First-principles data

SiSe (Pnma) by HSE06 -> calculated E_g^dir 0.92 eV
wülfingite (zinc hydroxide) by HSE06 -> calculated E_g^dir 4.93 eV
Cs3Mo2Br9 (P63/mmc) by r2SCAN+U+rVV10 -> formation enthalpy -1.5 eV atom⁻¹
Sr2Rh3Sb (R-3m) by Meep, on r2SCAN -> contrast of the reticle's dense line/space pattern 96.7 %, mask-induced best-focus difference between two pitches 8.0 nm
Cd5SeS4 (Cmc2_1), temperature: 300 by r2SCAN -> lattice thermal conductivity along the most conductive direction at room temperature (BTE, r2SCAN) 7.95 W/mK, average lattice thermal conductivity κ_L at room temperature without isotope scattering (Boltzmann transport equation, r2SCAN) 6.92 W/mK, four-phonon scattering fraction for heat-carrying modes at room temperature from the Boltzmann transport equation with r2SCAN 29.0 %, r2SCAN BTE mean free path Λ_50 at 50% thermal conductivity accumulation at room temperature 216.2 nm, BTE-calculated LTC along the a axis at room temperature using r2SCAN 6.13 W/mK, BTE-calculated b-direction phonon thermal conductivity κ_ph at room temperature in r2SCAN 6.29 W/mK
Sr2GaTaO6 (strontium gallium tantalate) (I4/m) by r2SCAN -> BTE-calculated LTC along the a axis at room temperature using r2SCAN 4.16 W/mK, BTE-calculated b-direction phonon thermal conductivity κ_ph at room temperature in r2SCAN 4.16 W/mK, c-axis phonon thermal conductivity κ_ph at room temperature (Boltzmann transport equation, r²SCAN meta-GGA) 5.02 W/mK, r2SCAN BTE mean free path Λ_50 at 50% thermal conductivity accumulation at room temperature 3.2 nm, average lattice thermal conductivity κ_L at room temperature without isotope scattering (Boltzmann transport equation, r2SCAN) 4.45 W/mK, four-phonon scattering fraction for heat-carrying modes at room temperature from the Boltzmann transport equation with r2SCAN 14.8 %
Ti(SeO3)2 (P2_1/c) by Boltzmann equation in r2SCAN -> proportion of κ_L due to wave-like phonon tunnelling at room temperature (Boltzmann equation, r2SCAN) 36.03 %, maximum-to-minimum directional phonon thermal conductivity ratio at room temperature from the r²SCAN functional 1.69, r2SCAN phonon thermal conductivity κ_ph in the direction of poorest heat conduction at room temperature 1.08 W/mK, mean relative phonon linewidth at room temperature (r2SCAN) 5.2 %, orientation-averaged phonon thermal conductivity at room temperature from r²SCAN Boltzmann transport calculations 1.47 W/mK
CuHgInTe3 (Cm) by an independent-particle absorption spectrum (r2SCAN, shifted to HSE06's gap) -> calculated optical absorption edge minus bandgap 0.08 eV, birefringence Δn at 589 nm 0.481, refractive index at 589 nm 3.73
ThCo2Sn2 (P4/nmm) by r2SCAN, for the best-conducting or the mean polarisation (remark: above a zero of ε1 at 0.83 eV that is too damped to count) -> energy of the first plasmon for the polarisation of highest conductivity or averaged over polarisations 14.71 eV
Tb2PbTe (R-3m) by HSE06 -> average volume per atom 31 Å3/atom
Ti2Sn3 (Cmce) by r2SCAN+rVV10, from the optical spectrum -> Drude plasma frequency 2.24 eV
LaTa3O9 (Pnma) by HSE06 -> average volume per atom 12 Å3/atom; vs observed: volume = 12.11 Å³/atom (diffraction)
wolframite indium tantalate by Boltzmann equation in r2SCAN -> proportion of κ_L due to wave-like phonon tunnelling at room temperature (Boltzmann equation, r2SCAN) 2.60 %, anisotropy factor κ_lat(max)/κ_lat(min) at room temperature from the BTE with the r2SCAN meta-GGA 1.68, lowest principal lattice thermal conductivity at room temperature from the phonon Boltzmann equation with r2SCAN force constants 9.54 W/mK, mean phonon Γ/ω at room temperature (r2SCAN BTE) 1.42 %, average lattice thermal conductivity at room temperature (r2SCAN) 12.8 W/mK
BaPtZn2 (Cmcm), (010) surface by r2SCAN -> γ_surf 0.6 J/m2
hexagonal zirconium monoxide by r2SCAN -> D_calc 6.92 g cm⁻³, energy relative to competing phases -42 meV/atom, energy of cohesion 7.17 eV atom⁻¹, electronic DOS g(E_F) 0.02 per eV per atom
KTlGeS3 (C2/m) by r2SCAN+rVV10 -> D_calc 4.21 g cm⁻³, energy relative to competing phases 0 meV/atom, energy of cohesion 3.57 eV atom⁻¹
NdB3O6 (C2/c) by r2SCAN -> D_calc 4.46 g cm⁻³, energy relative to competing phases 11 meV/atom
Lu4B3C4 (C2/m) by r2SCAN, from the optical spectrum -> Drude plasma frequency 3.52 eV
CuGeAsTe (R3m) by r2SCAN+rVV10 -> r2SCAN BTE mean free path Λ_50 at 50% thermal conductivity accumulation at room temperature 65.0 nm, four-phonon scattering fraction for heat-carrying modes at room temperature from the Boltzmann transport equation with r2SCAN 12.3 %
CaV3O8 (P21/m) by HSE06, on the structure from r2SCAN+U, of the electrons alone, at long wavelengths -> refraction index 2.109, birefringence Δn 0.330
CaTiF5 (C2/c) by r2SCAN+U (remark: the magnetic order is undecided) -> magnetic moment 0.1 μB per atom
Ge8Te7S (R3m) by r2SCAN+rVV10 -> G 27 GPa, modulus of elasticity in tension 65 GPa
AlGeO3 (P-31m) by Boltzmann equation in r2SCAN -> proportion of κ_L due to wave-like phonon tunnelling at room temperature (Boltzmann equation, r2SCAN) 1.26 %, maximum-to-minimum directional phonon thermal conductivity ratio at room temperature from the r²SCAN functional 1.53, r2SCAN phonon thermal conductivity κ_ph in the direction of poorest heat conduction at room temperature 33.17 W/mK, mean relative phonon linewidth at room temperature (r2SCAN) 0.6 %, orientation-averaged phonon thermal conductivity at room temperature from r²SCAN Boltzmann transport calculations 44.82 W/mK
RbTbS2 (R-3m) by HSE06 (remark: 4f levels left out) -> calculated electronic band gap 3.2 eV
Gd3AlO (P4/mbm), (210) surface by r2SCAN -> work function φ 3.2 eV
Zr4NiZn (I422) by r2SCAN -> magnetic moment 0.0 μB per atom
FeTiTaO6 (P42nm) by r2SCAN+U -> G 109 GPa, modulus of elasticity in tension 281 GPa
Cu2Al3 (P-3m1) by r2SCAN -> current spin polarization (I_maj − I_min)/(I_maj + I_min) 0.00 %, smallest unscreened plasma frequency for any polarisation direction 5.79 eV, largest principal value of the plasma frequency tensor 6.42 eV, ρλ 14.0 10⁻¹⁶ Ω m², resistivity × electron MFP, best axis 13.3 10⁻¹⁶ Ω m², worst-axis ρλ product 15.5 10⁻¹⁶ Ω m²
N (R-3c) by HSE06 -> calculated E_g^dir 9.77 eV; vs observed: N2 (Pa-3): optical gap = 8.5 eV (film, 6 K, VUV absorption)
TiFe (1 1 0) surface (Pm-3m), ISPIN = 1 by r2SCAN -> γ_surf 3.0 J/m2
rock-salt titanium nitride (Fm-3m) by r2SCAN -> formation enthalpy -2.0 eV atom⁻¹; vs observed: formation enthalpy = -338.1 kJ/mol (cubic, 298 K)
GaCr4Te8 (F-43m) by r2SCAN -> G 15 GPa, modulus of elasticity in tension 41 GPa